First-principles data

[GGA-PBE] PbCaTi2O6 (space group P4/mmm), at 1.5 GPa: cell volume per atom = 12.0 A^3/atom
[LDA] MoSeTe (space group #11), (001) biaxial strain, ε = -0.8%: N(E) within ~0.4 eV of EF = 0.350 states/eV per atom
[HSEsol] AlPSe2Te2, atomically thin sheet, lattice fixed to that of AlVSe2Te2 (remark: doubtful: this k-mesh is coarse for a metal): WF = 5.28 eV
[LDA] Li2TaNbO6 (space group R3), +2.25% biaxial strain in the (11-20) plane: harmonic mean of the directional hole effective masses = 1.802 mₑ
[PBE+D3(BJ)] HfSeTe (space group #12), uniaxially strained by -1.5% along [010], zero transverse strain: electronic DOS g(EF) = 0.165 states/eV per atom, energy relative to the unstrained structure = 1.673 meV atom⁻¹, σ (uniaxial, tension positive) = -1.298 GPa
[revPBE] Pt3Te2, atomically thin sheet, both in-plane lattice constants changed by +1%: computed E_gap = 0.00 eV
[GGA-PBE] thortveitite-type Mg2As2O7, under uniaxial strain of +2% in the [100] direction: lattice parameter along the a axis = 6.747 Å, unit cell dimension b = 8.630 Å, cell length c = 4.832 Å, density = 3.777 g/cm³, ⟨dNN⟩ = 1.776 Å, distance from arsenic to the closest atom in its first coordination shell = 1.703 Å [experiment: Mg2As2O7 (C2/m): a = 6.567, b = 8.524, c = 4.739 Å (X-ray diffraction, on the paper's own axes); unstrained Mg2As2O7 (thortveitite type, C2/m): density 4.004 g/cm³ (X-ray density)]
[r²SCAN] Hf6CN3 (space group #6), (100) biaxial strain, ε = +1.5%: cell volume per atom = 14.3 A^3/atom
[GGA-PBEsol] LiBiO3 (space group R-3c): lattice parameter along the a axis = 5.404 Å, cell length c = 14.22 Å, density = 7.308 g/cm³, ⟨dNN⟩ = 1.952 Å
[MACE-MPA-0 (machine-learned potential)] Ti2SiO6 (space group #5), under uniaxial strain of -3% in the [001] direction: cell volume per atom = 16.9 A^3/atom
[GGA-PBEsol] PtNiGeSi (space group Pm), +3% biaxial strain in the (001) plane: N(E) within ~0.2 eV of EF = 0.331 states/eV per atom
[HSE06@PBE] SnPbGeSi3N8 (space group Pm), +2% biaxial strain in the (001) plane: computed Eg (direct) = 2.358 eV